## AgInI4 in No. 10
PBE+D3(BJ) results
V/N: 34.7 Å^3/atom

## BST50 (BaSrTi2O6) in No. 160
PET-MAD-S 1.6 (machine-learned potential) results
V/N: 12.5 Å^3/atom

## YScTaNbO8 in No. 3
r²SCAN+D3(BJ)-ATM results
V/N: 12.0 Å^3/atom

## Ga5Sb4As in No. 82
PBE results
V/N: 28.7 Å^3/atom

## Sn2SeTe in No. 166
PET-OMat-S (machine-learned potential) results
V/N: 30.2 Å^3/atom

## Sn2S3Se in No. 26
MACE-MPA-0+D3(BJ) (machine-learned potential) results
V/N: 22.9 Å^3/atom

## Na2PtH4 in No. 139
LDA results
V/N: 12.0 Å^3/atom
expt.: volume 13.49 Å³/atom (diffraction)

## YAl3Ga2N6 in No. 25
PBE results
V/N: 10.1 Å^3/atom

## CdHgZn2S4 in P3m1
PBEsol results
V/N: 22.0 Å^3/atom

## CdZnS2 in No. 156
PBEsol results
V/N: 21.9 Å^3/atom

## SiGe3O8 in No. 156
PBE results
V/N: 20.3 Å^3/atom

## MgSnCS in R3m
PBEsol results
V/N: 20.1 Å^3/atom

## Tl2ClBr in No. 166
vdW-DF-C09 results
V/N: 33.8 Å^3/atom

## Mo2WSn6 in No. 21
PET-OMAD-S (machine-learned potential) results
V/N: 19.1 Å^3/atom

## PdNiGe2 in No. 31
PET-OMat-S (machine-learned potential) results
V/N: 15.2 Å^3/atom

## HfWO4 in P21
PET-OMAD-S (machine-learned potential) results
V/N: 10.8 Å^3/atom

## LaSc in No. 123
r2SCAN results
V/N: 30.9 Å^3/atom

## 1T-HfS2 in P-3m1
r²SCAN+D3(BJ)-ATM results
V/N: 22.6 Å^3/atom

## PtCu6 in No. 12
PET-OMAD-S (machine-learned potential) results
V/N: 12.0 Å^3/atom

## Ca3MgF8 in No. 221
PW91 results
V/N: 12.9 Å^3/atom

## Al3InN4 in No. 186
PBEsol results
V/N: 11.6 Å^3/atom

## VMoH in No. 8
PBE results
V/N: 10.6 Å^3/atom

## tantalum pentoxide (Ta2O5) in No. 59
SevenNet-l3i5 (machine-learned potential) results
V/N: 14.2 Å^3/atom
expt.: Ta2O5 (Pmmm): volume 12.73 Å³/atom (diffraction)

## rock-salt HfN in Fm-3m
PBEsol results
V/N: 11.4 Å^3/atom
expt.: volume 11.53 Å³/atom (diffraction)

## Pt3Ni4 in No. 12
PET-OMat-S (machine-learned potential) results
V/N: 13.1 Å^3/atom

## NbW2ReS8 in No. 25
rev-vdW-DF2 results
V/N: 17.9 Å^3/atom

## BaSrZr2O6 in No. 44
PBEsol results
remark: doubtful
V/N: 14.2 Å^3/atom

## Sn6SiGe3 in No. 6
r2SCAN results
V/N: 29.8 Å^3/atom

## FeSi-type osmium monosilicide
PET-OMat-S (machine-learned potential) results
V/N: 13.8 Å^3/atom
expt.: volume 13.22 Å³/atom (diffraction)

## ScAlN2 in No. 12
PET-MAD-S 1.6 (machine-learned potential) results
V/N: 9.8 Å^3/atom

## copper(I) iodide (CuI) in No. 156
PBE+D3(BJ) results
V/N: 25.8 Å^3/atom
expt.: CuI (F-43m): volume 27.74 Å³/atom (diffraction)

## W12TaMo in No. 2
r2SCAN results
V/N: 16.0 Å^3/atom